First-principles data

Formula  Space group  System  Functional  Remark  Result  experiment
β-Ge3N4  P63/m  -  M06-SX  -  computed electronic band gap 4.3 eV  -
Ga₂AgZr  P4/mmm  -  BEEF-vdW  doubtful  avg. Fermi velocity v_F 6.113 10⁵ m/s  -
HgCdSe₂  I-42d  -  r²SCAN  -  volumetric mass density 6.698 g/cm³; average nearest-neighbor distance ⟨d_NN⟩ 2.661 Å; cell length a 6.154 Å; c lattice constant 12.33 Å; ⟨d_NN⟩ (Se site, 4-fold coordination) 2.667 Å  -
Mo₃Nb₅  Cmmm  -  GGA-PBEsol  -  density of electronic states g(E) within roughly 0.2 eV on either side of the Fermi level 0.786 states/eV per atom; shear modulus (VRH average) 68.82 GPa; modulus of elasticity (Hill average) 186.8 GPa; Poisson's ratio (Hill) 0.357; longitudinal wave speed c_L in a polycrystal 5.730 km/s; polycrystalline transverse sound velocity 2.701 km/s  -
AlPOTe₂Se  P1  -  r²SCAN  doubtful  static dielectric constant κ 9  -
hexagonal GaN  -  +4.5% shear deformation between [11-20] and [1-100]  PET-OMAD-S+D3(BJ) (machine-learned potential)  -  mean phonon thermal conductivity κ_ph at a temperature of 300 K 213.5 W m-1 K-1; phonon thermal conductivity κ_ph in the plane normal to c at 300 K 215.5 W m-1 K-1; c-axis component of the lattice thermal conductivity tensor at 300 K 209.5 W m-1 K-1; mean phonon thermal conductivity κ_ph at 300 K, excluding phonon-isotope scattering 280.1 W m-1 K-1  GaN (P63mc): thermal conductivity = 2 W/(cm K) (single crystal, 1e+18 carriers per cm³, in the basal plane, 298 K, n-type, laser flash); unstrained GaN (P63mc): thermal conductivity = 230 W/(m K) (295 K); unstrained GaN (wurtzite, P63mc): thermal conductivity = 225 W/(m K) (along c, low defect density, natural isotopes)
CdNi₂Pt₃  P4/mmm  -  PET-OMat-S (machine-learned potential)  -  C44 77.64 GPa; Poisson's ratio (Hill) 0.360; longitudinal wave speed c_L in a polycrystal 4.110 km/s; polycrystalline transverse sound velocity 1.923 km/s; Debye temperature from elastic constants 263.4 K  -
Nb₂YLaO₈  I-4  -  GW (G0W0 from r2SCAN)  -  computed electronic band gap 6.0 eV  -